Computed values

* K2TlGdI6 [C2]: an estimate of Ce³⁺'s light (PBEsol ΔSCF and a learned potential's force constants) estimated Stokes shift of the Ce³⁺ emission 0.14 eV, estimated FWHM of each of the two Ce³⁺ emission bands at 300 K 145 meV